## β-Si3N4 (P63/m), -1% uniaxial strain along [0001]
r²SCAN results
remark: without LO-TO splitting
highest optical phonon frequency at Γ: 1078 cm^-1
experimental value: unstrained Si3N4 (P63/m): highest zone-centre phonon 1047 cm⁻¹ (Raman)

## triclinic CsSnGaF6 (P1, #1), -3.6% [001] uniaxial strain
HSE results
remark: doubtful: this method may have relaxed the cell to another structure than the given one; without LO-TO splitting
highest optical phonon frequency at Γ: 571 cm^-1

## HgZnS2 (P3m1)
LDA results
remark: without LO-TO splitting
highest optical phonon frequency at Γ: 339 cm^-1

## YNiCu (P-6m2)
GGA-PBEsol results
remark: without LO-TO splitting
highest optical phonon frequency at Γ: 247 cm^-1

## tetragonal Ca4PBiO (I4mm, #107)
GGA-PBEsol results
remark: without LO-TO splitting
highest optical phonon frequency at Γ: 382 cm^-1

## tetragonal BaPtCd3 (I4mm, #107)
HSE results
remark: without LO-TO splitting
highest optical phonon frequency at Γ: 141 cm^-1

## CrAu2 (P63/mmc)
GGA-PBEsol results
remark: not the ground state; without LO-TO splitting
highest optical phonon frequency at Γ: 236 cm^-1

## orthorhombic Ca6Cu2AuBi3 (Immm, #71)
PET-MAD-S 1.6 (machine-learned potential) results
remark: without LO-TO splitting
highest optical phonon frequency at Γ: 185 cm^-1